DFT results

| formula | space group | system | measured | functional | remark | result |
|---|---|---|---|---|---|---|
| lutetium scandium aluminum oxide (Lu2ScAlO6) | #123 | - | - | SevenNet-0 (machine-learned potential) | - | formation energy -3.03 eV/atom |
| BN (boron nitride) | #187 | started as P-6m2 | BN (F-43m): volume 5.91 Å³/atom (diffraction) | DFT-LDA | - | volume 8.7 Å³/atom |
| ordered NbSe0.5S0.5 | #187 | - | - | PET-MAD-S 1.6 (machine-learned potential) | - | bulk modulus 147 GPa |
| nickel cobalt silicide (NiCoSi4) | #166 | - | - | GGA-PBE | - | density of states within about 0.2 eV of the Fermi level 0.188 states/eV per atom |
| Ni-Cu-Al compound Ni3Cu2Al5 | #123 | -3% uniaxial strain along [110] | - | GGA-PBEsol | doubtful | energy relative to the unstrained cell 6.524 meV/atom |
| BiCuSeO | P4/nmm | - | - | PET-OMat-S (machine-learned potential) | - | volume 17.7 Å³/atom |
| SnCu3Hf4O12 | Im-3 | - | - | DFT-LDA | - | largest spin moment on one atom 0.538 μB |
| tungsten rhenium oxide (W2ReO9) | #65 | - | - | PET-OMAD-S (machine-learned potential) | without LO-TO splitting | highest zone-center phonon 930 cm-1 |
| iron thallium telluride (Fe3TlTe3) | #176 | +2.4% uniaxial strain along [0001] | - | DFT-LDA | - | magnetic moment 0.88 μB/atom |
| strontium zirconium titanium oxide (Sr2ZrTiO6) | #225 | - | - | DFT-LDA | without LO-TO splitting | highest zone-center phonon 869 cm-1 |
| CoCu | P-6m2 | -0.8% uniaxial strain along [11-20] | - | GGA-PBE | - | density of states within about 0.2 eV of the Fermi level 0.978 states/eV per atom; mean Fermi velocity 3.199 10⁵ m/s; spin polarisation near the Fermi level -64.93 %; largest spin moment on one atom 1.597 μB |
| titanium molybdenum aluminum carbide (Ti2MoAlC2) | #186 | - | - | r2SCAN meta-GGA | - | volume 12.4 Å³/atom |